DFT results

compound; space group; system; functional; result; measured
ScCrC2; P6_3/mmc, hexagonal; -; PBEsol; "a 3.217 angstrom; c-axis lattice parameter 8.964 angstrom; density 5.001 g/cm^3; nearest-neighbor distance averaged over all atoms 1.859 angstrom"; -
silica; P6_222, hexagonal; (11-20) in-plane biaxial strain of +0.8%; Tersoff (force field); volume per atom 14.4 Å^3/atom; unstrained SiO2 (P6222): volume 13.23 Å³/atom (diffraction)
CdSnO2; P4mm, tetragonal; under an applied pressure of 4.5 GPa; LDA; volume per atom 14.7 Å^3/atom; -
Zr3SiO8; Amm2, orthorhombic; lattice parameters set to Zr3TiO8 values; LDA; orientationally averaged effective hole mass (harmonic average) 2.761 m₀; -
Sn5OSe4; I4/mmm, tetragonal; -; PBEsol; "a 4.126 angstrom; c-axis lattice parameter 28.70 angstrom; density 6.289 g/cm^3; nearest-neighbor distance averaged over all atoms 2.712 angstrom"; -
GaAlPSb; R3m; -; PET-OMat-S (machine-learned potential); "modulus of rigidity (Hill average) 32.35 GPa; Hill Young's modulus EH 81.78 GPa; c11 102.1 GPa; c12 35.15 GPa; c13 31.78 GPa; c33 118.9 GPa"; -
WMoTe4; P-6m2, hexagonal; (0001) in-plane biaxial strain of +1%; rev-vdW-DF2; "orientationally averaged effective hole mass (harmonic average) 1.314 m₀; energy relative to the unstrained structure 2.305 meV per atom; mean biaxial stress (tension positive) 1.482 GPa"; -
Y3Sc2GaN6; Cm, monoclinic; lattice parameters set to Y3Sc2InN6 values; r2SCAN; calculated minimum direct band gap 1.275 eV; -